Crystal	Space group	System	Method	Remark	Result	observed
NbP2Ta	Imm2	neutral vacant Ta site, 36 atoms per supercell	DFT-PBE	-	mean outward relaxation of the nearest neighbours around the defect -0.035 Å; maximum displacement of a host atom from its unrelaxed position 0.073 Å	-
SbNbS4	P-6m2	Ge substituting for Sb, 11.1% Ge	rVV10	-	electronic density of states near the Fermi level (within about 0.4 eV) 0.590 states/eV per atom	-
CsAlO2	Fd-3m	Zn substituting for Al, 1 in 8	DFT-PBEsol	-	a-axis length 8.189 Å; mean dopant–neighbour distance over the 4 closest atoms 1.894 Å; relative variation of the volume per atom 2.559 %	-
Al2InP3	Cm	Cd dopant on an In site, substitution level 1/6	MACE-MPA-0 (machine-learned potential)	-	substitution energy 0.3 eV	-
Li3Sb(111)	Pm-3m	4.7 Å thin film	DFT (LDA)	-	CBM depth below vacuum 4.3 eV	Li3Sb (hexagonal, P63/mmc): electron affinity = 2.9 eV (n-type)
Ge3N4	I-43d	Al dopant on a Ge site, substitution level 1/12	MACE-MPA-0 (machine-learned potential)	-	substitution energy -2.0 eV	-
CdCl4Ni	C2/m	-	rVV10	-	average interlayer spacing 5.651 Å	-
O2Ti(001)	Pnma	4.5 Å thin film	TPSS	-	IP 6.4 eV	O2Ti (P42/mnm): ionisation energy = 7.36 eV (single crystal, (001) face, photoelectron spectroscopy)
Al3CuIrMo3	P3m1	neutral Ir-on-Cu antisite, 32-atom supercell, elemental reference states	DFT-PBEsol	-	ΔEf -2.1 eV	-
As4Br3P3	Cm	2D form, thickness of 2 layers	HSE06@PBE	doubtful	CBM depth below vacuum 4.4 eV	-
rock-salt FRb(001)	Fm-3m	8.4 Å thin film	HSE06@PBE	-	calculated Eg 6.8 eV	bulk FRb (NaCl structure, Fm-3m): band gap = 10.35 eV
AlIn2GaP4	Pm	Si substituting for P (site 2 of 4), 25% Si	r2SCAN+D4	-	calculated widest band gap in the vicinity of the Fermi level 0.592 eV; calculated occupied-unoccupied gap 0.000 eV	undoped Al0.25Ga0.25In0.5P (alloy, F-43m): band gap = 2.25 eV (disordered alloy, at direct-indirect crossover composition)
S2SeSn2Te	P3m1	neutral H interstitial, 36-atom supercell, elemental reference states	PBE+D3(BJ)	-	ΔEf 0.3 eV	-
In2SeS	Pmn21	-	DFT-PBE	-	electron band mass 0.32 m0	-
CuO2Zn	P3m1	Cl dopant on an O site (site 2 of 6), substitution level 1/18	DFT (LDA)	doubtful: it includes the strain energy of another functional's geometry	substitution energy 1.0 eV	-
Ga2GeMgN4	I-4	neutral Ge-on-Ga antisite (site 1 of 2), 40 atoms per supercell	DFT-PBEsol	-	mean outward relaxation of the nearest neighbours around the defect -0.057 Å; maximum displacement of a host atom from its unrelaxed position 0.057 Å	-
wurtzite AlAs	P63mc	-	PET-MAD-S 1.6 (machine-learned potential)	-	cell volume per atom 23 Å3/atom	AlAs (F-43m): volume = 22.67 Å³/atom (diffraction)
C3Ge3Si2	P3m1	-	DFT-PBE	-	a-axis length 3.374 Å; c-axis lattice parameter 11.34 Å	-
CuO2Pt(110)	Pmna	8.2 Å thin film	MACE-MPA-0 (machine-learned potential)	-	specific surface energy 1.1 J/m2	-
AlAs4In5P2	Pmm2	-	DFT-PBEsol	-	cell volume per atom 26 Å3/atom	-
Cd2SeTe2Zn(010)	Imm2	4.4 Å thin film	DFT-PBEsol	-	CBM depth below vacuum 3.7 eV	-
rock-salt PbTe	Fm-3m	neutral Te vacancy, 32-atom cell	HSE06@PBE	-	calculated widest band gap in the vicinity of the Fermi level 0.351 eV; calculated occupied-unoccupied gap 0.351 eV	undoped PbTe (rock salt, Fm-3m): band gap = 0.32 eV (300 K)
CNa	Immm	-	DFT-PBE	-	a-axis length 4.177 Å; lattice parameter b 5.432 Å; c-axis lattice parameter 6.372 Å; mass density 1.608 g/cm3; average nearest-neighbour interatomic distance 1.934 Å; mean interatomic distance between sodium and its 7 nearest neighbouring atoms 2.745 Å	a = 4.189 Å (powder, diffraction, on the paper's own axes); CNa (I41/acd): density = 1.575 g/cm³ (288 K)
AsGa2P(100)	Pmn21	4.0 Å thin film	DFT-PBE	-	calculated Eg 1.9 eV	bulk GaP0.5As0.5 (alloy, F-43m): band gap = 2.05 eV